r2SCAN run on HgCl2, sheet, on the lattice of CdCl2 finished: theoretical band gap = 3.13 eV
GLLB-SC run on AlGaO3 in P21, +1.5% [100] uniaxial strain, lateral dimensions fixed finished: theoretical band gap = 6.55 eV [observed: AlGaO3 (alloy, R-3c): band gap 6.45 eV (film, XPS energy-loss onset)]
optB88-vdW run on NiSe in P4/nmm, constrained to the CuSe lattice finished: theoretical band gap = 0.00 eV
r²SCAN+D3(BJ) run on Zn2Cd4S5Te in P3m1, at 1 GPa finished: theoretical band gap = 0.75 eV
r²SCAN+D3(BJ)-ATM run on Sc3InO6 in R-3 finished: theoretical band gap = 4.63 eV
HSE06 run on MnCdSe2 in I41/amd finished: theoretical band gap = 0.59 eV
HSE06@PBE run on Ge3Si3N8 in P-6, -1% uniaxial strain along [11-20] finished: theoretical band gap = 4.81 eV
HSEsol run on Ti3HfO8 in I-42m finished: theoretical band gap = 4.03 eV
r2SCAN run on PdNi3Ge2Si2 in Pm, +1.5% biaxial strain in the (010) plane finished: theoretical band gap = 0.00 eV
GLLB-SC run on Zr3Se2S4 in P-1, on the lattice of Sn3Se2S4 finished: theoretical band gap = 1.68 eV
TPSS run on Ru2LaGe2 in I4/mmm, constrained to the LaMn2Ge2 lattice finished: theoretical band gap = 0.00 eV
HSEsol run on Ti2MoSe6 in C2/m finished: theoretical band gap = 0.00 eV
PBE0@PBE run on SnSi2O6 in C2, +1.6% (001) biaxial strain finished: theoretical band gap = 5.98 eV
r2SCAN run on SnIn3Cu2 in Amm2, at 3 GPa finished: theoretical band gap = 0.00 eV
rVV10 run on Mo3WS8 in P-6m2, -2.4% (0001) biaxial strain, out-of-plane dimension fixed finished: theoretical band gap = 0.85 eV
GFN1-xTB (tight binding) run on SnSi4C5 in R3m finished: theoretical band gap = 1.85 eV
AM05 run on Al3YLa2O9 in Cmmm, +1.6% (001) biaxial strain finished: theoretical band gap = 2.89 eV
LDA run on LaNi4Cu in P-6m2, +1.5% uniaxial strain along [0001] finished: theoretical band gap = 0.00 eV [observed: unstrained LaNi4Cu (Haucke compound, P6/mmm): band gap 0 eV (a metal, no gap)]
r2SCAN run on Al2InAsSb2 in Cm finished: theoretical band gap = 0.97 eV
PBE run on half-Heusler YAuSn in F-43m (remark: doubtful: the gap is so narrow that the bands may be crossed or inverted) finished: theoretical band gap = 0.03 eV
PBE run on AlFe3B in Pm-3m, constrained to the Ti3AlB lattice finished: theoretical band gap = 0.00 eV
rSCAN run on InGa2AlO6 in Cm finished: theoretical band gap = 2.75 eV
HSE06@PBE run on Pt2KS3 in R-3m finished: theoretical band gap = 2.13 eV
HSE06@PBE run on W4SeTe7 in P3m1, +2% (0001) biaxial strain, out-of-plane dimension fixed finished: theoretical band gap = 0.83 eV